Calculated properties

crystal, symmetry, system, method, remark, result, expt.
CuPbAsO4, "P-1, No. 2", +1.5% biaxial strain in the (001) plane, HSE06 hybrid DFT, -, "calculated direct gap E_g,dir 3.391 eV", -
B4PAsSb2, Pmm2, at 2 GPa, DFT (PBEsol), doubtful: the gap is so narrow that the bands may be crossed or inverted, "calculated direct gap E_g,dir 0.178 eV", -
BaSrF2Br2, P4mm, -, DD-r2SCANH, -, "calculated direct gap E_g,dir 7.542 eV", -
Lu2O2Te, "P-3m1, No. 164", +0.5% biaxial strain in the (10-10) plane, DD-RSH-CAM+SOC, -, "calculated direct gap E_g,dir 1.081 eV", -
Ce2N2Se, "P-3m1, No. 164", -3% biaxial strain in the (0001) plane, HSE06 hybrid DFT, -, "calculated direct gap E_g,dir 1.991 eV; energy difference ΔE with respect to the unstrained lattice 25.30 meV atom⁻¹; direction-averaged in-plane stress σ_ip (positive for tension) -7.965 GPa", -
scheelite CaWO4, -, -0.75% biaxial strain in the (001) plane, DFT-LDA, -, "calculated direct gap E_g,dir 3.929 eV", -
GaPS2Se2, "C2, No. 5", -, vdW-DF-C09, -, "calculated direct gap E_g,dir 2.127 eV", -
CaIn2Se4, Fd-3m, -, DFT (PBEsol), -, "calculated direct gap E_g,dir 0.945 eV", -
C2F6O3, "P-1, No. 2", at 6 GPa, DD-RSH-CAM, -, "calculated direct gap E_g,dir 12.59 eV", -
ordered CuAl0.5Ga0.5Se2, "I-4, No. 82", -, DD-RSH-CAM, -, "calculated direct gap E_g,dir 2.300 eV", -
tetradymite-type Sb2SeTe2, R-3m, +6.75% shear strain between [1-100] and [0001], sX-LDA, doubtful: the gap is so narrow that the bands may be crossed or inverted, "calculated direct gap E_g,dir 0.053 eV", "unstrained Sb2SeTe2 (R-3m): band gap 0.34 eV (296 K, optical transmission)"
ordered ZnS0.4Se0.2Te0.4, "Cm, No. 8", +2% biaxial strain in the (001) plane, GW (G0W0 from r2SCAN), -, "calculated direct gap E_g,dir 2.251 eV", -
K2TlAsBr6, "R3, No. 146", on the lattice of K2TlAsCl6, DFT (PBEsol), -, "calculated direct gap E_g,dir 0.907 eV", -
ordered Hf0.25Zr0.5Ti0.25O2, "I-42m, No. 121", -1% biaxial strain in the (001) plane, DFT-LDA, -, "calculated direct gap E_g,dir 3.646 eV", -
Ca2NH, "R3m, No. 160", -, DD-RSH-CAM, -, "calculated direct gap E_g,dir 3.609 eV", -
LaIrH6, "R-3m, No. 166", +1.2% biaxial strain in the (11-20) plane, HSE06 hybrid DFT, -, "calculated direct gap E_g,dir 4.048 eV", -